First-principles data

HSE06 gives a C atom occupying a P lattice site (CP) (4-fold site) in RbKAuP (space group Amm2, No. 38) (sublattice concentration 1/8) a unit-cell edge length a of 6.507 Å, a unit-cell parameter b of 10.03 Å, a length of lattice vector c of 7.382 Å, a doped-site bond distance d_avg, averaged over the 2 nearest neighbours of 2.063 Å and a relative change in volume per atom of -0.722 %.

HSE06 gives a (001)-oriented surface of SmScSi (space group I4/mmm, No. 139) (slab thickness = 7.8 Å) a vacuum work function of 2.26 eV.

LDA gives TiTaRu6 (space group P4/mmm) a density of states within about 0.4 eV of the Fermi energy of 1.171 states/eV per atom.

HSE06 predicts that Co4InS8 (space group F-43m, No. 216) has a density of states within about 0.4 eV of the Fermi energy of 0.373 states/eV per atom.

GGA-PBEsol gives an Au atom occupying a vanadium lattice site (Au_V) in CV2 (space group P-3m1, No. 164) (sublattice concentration 1/18) an energy of substitution of 2.86 eV.

LDA predicts that SrAgAl2Si (space group Imm2) has a density of states within about 0.2 eV of the Fermi energy of 0.225 states/eV per atom.

PET-MAD-S 1.6 (machine-learned potential) gives Pt3Cu4 (space group R3) an isotropic shear modulus μ (Hill approximation) of 47.75 GPa, an E_VRH of 131.3 GPa, an elastic tensor component C11 of 257.4 GPa, an elastic tensor component C12 of 147.1 GPa, an elastic tensor component C13 of 126.3 GPa and an elastic tensor component C33 of 263.7 GPa.

WC gives a neutral Ag self-interstitial (Ag_i) in Au8AgIn2 (space group Immm, No. 71) (33 atoms/cell) a density of states within about 0.4 eV of the Fermi energy of 0.309 states/eV per atom.

GGA-PBEsol predicts that Ti2Ni9Zn (space group P4/mmm) (remark: doubtful) has a density of states within about 0.4 eV of the Fermi energy of 0.867 states/eV per atom.

r²SCAN predicts that the (0001) surface of Co3PtNi3 (space group P63/m) (10.2 Å film) has a specific surface energy of 2.05 J m-2.

GGA-PBEsol gives a (10-11)-oriented surface of Ce2SeF4 (space group R-3m, No. 166) (slab thickness = 3.5 Å) a vacuum work function of 4.67 eV.

HSE06 predicts that rhombohedral LaAlO3 has a calculated widest band gap in the vicinity of the Fermi level of 5.535 eV and a calculated energy separation between the highest filled and lowest empty states of 5.535 eV. Measurements on it find a band gap of 5.6 eV (single crystal, optical measurement).

rev-vdW-DF2 predicts that a neutral Hf vacancy defect (VHf) (site 1 of 2) in Hf2Sn2S7Se (space group P3m1, No. 156) (36-atom supercell, referenced to the pure elements) has a formation energy E_f of 7.22 eV.

GGA-PBEsol predicts that a neutral Zr-on-Co antisite in Zr3Co2In3 (space group P31m) (24-atom cell, from the pure elements) has a formation energy E_f of 2.42 eV.

GGA-PBEsol predicts that Co3Ni2Cu3 (space group R3m, No. 160) has a density of states within about 0.4 eV of the Fermi energy of 0.990 states/eV per atom, a spin polarization near the Fermi level of -46.25 % and a highest spin magnetic moment among all atomic sites of 1.675 Bohr magnetons.

PBEsol+DMFT predicts that V4N2PAs (space group P-6m2, No. 187) has a maximum long-time d-shell magnetic moment in the paramagnetic phase of 0.308 Bohr magnetons and a largest instantaneous d-electron local moment of 1.837 Bohr magnetons.

HSE06 predicts that a (001)-oriented surface of perovskite CaNbO3 (slab thickness = 8.2 Å) (remark: doubtful: it includes the strain energy of another functional's geometry) has a specific surface energy of 1.24 J m-2.

GGA-PBEsol gives a (10-10)-oriented surface of PdZn5 (space group P-62m, No. 189) (slab thickness = 12.2 Å) a density of states within about 0.2 eV of the Fermi energy of 0.210 states/eV per atom.

PET-OMAD-S (machine-learned potential) gives 1T-TaS2 (remark: doubtful: it includes the strain energy of another functional's geometry) an E_f of -1.11 eV atom⁻¹. When TaS2 (hexagonal) is measured, the formation enthalpy is -354 kJ/mol (298 K).

GGA-PBEsol gives Hf2Ti2BiSb (space group I4mm) (remark: without LO-TO splitting) a top zone-centre optical mode of 301 cm^-1.

r²SCAN predicts that Cd substituting for Si in Mg2SiO4 (space group Fd-3m) (25% Cd) has a unit-cell edge length a of 8.258 Å, a doped-site bond distance d_avg, averaged over the 4 nearest neighbours of 2.123 Å and a relative change in volume per atom of 7.470 %.

optPBE-vdW gives CoNi7 (space group P-6m2, No. 187) a density of states within about 0.4 eV of the Fermi energy of 1.545 states/eV per atom, a spin polarization near the Fermi level of -69.92 % and a highest spin magnetic moment among all atomic sites of 1.736 Bohr magnetons.

LDA gives a Sn atom occupying a Ge lattice site (SnGe) in LaZrGe (space group I4/mmm, No. 139) (sublattice concentration 1/10) a density of states within about 0.4 eV of the Fermi energy of 1.257 states/eV per atom.

GLLB-SC gives a (11-20)-oriented surface of ScBN2 (space group P3m1, No. 156) (slab thickness = 9.1 Å) a calculated electronic band gap of 3.32 eV.

r2SCAN+D3(BJ) gives a neutral Te self-interstitial (Te_i) in Pt5Se9Te (space group P3m1, No. 156) (45-atom supercell, referenced to the pure elements) a formation energy E_f of 1.94 eV.

r²SCAN predicts that a (110)-oriented surface of RbAlS2 (space group Ama2, No. 40) (slab thickness = 7.8 Å) has a conduction band minimum below the vacuum level of 2.47 eV.

MACE-MPA-0 (machine-learned potential) gives an Au atom occupying a Ru lattice site (AuRu) (site 5 of 5) in RuIr (space group Cm, No. 8) (sublattice concentration 1/15) an energy of substitution of 1.50 eV.

LDA predicts that Ta5W6Mo (space group Immm, No. 71) has a density of states within about 0.4 eV of the Fermi energy of 0.608 states/eV per atom.

HSE06 predicts that Au4Sn2Bi3 (space group C2/m, No. 12) has a calculated electronic band gap of 0.00 eV.

r²SCAN gives a (010)-oriented surface of Rb4Au2O (space group C2/m, No. 12) (slab thickness = 6.5 Å) a calculated lowest direct band-gap energy E_dir of 1.411 eV.

PET-MAD-S 1.6 (machine-learned potential) predicts that a (100)-oriented surface of Li2BaSiTe4 (space group I-42m, No. 121) (slab thickness = 3.7 Å) has a specific surface energy of 0.34 J m-2.

GGA-PBEsol predicts that VHf2NbC4 (space group C2/m, No. 12) has a unit-cell edge length a of 10.45 Å, a unit-cell parameter b of 3.149 Å, a length of lattice vector c of 5.444 Å, a crystal density of 10.33 g/cm^3, an average nearest-neighbor distance of 2.188 Å and a lattice angle β of the conventional cell of 99.89 deg.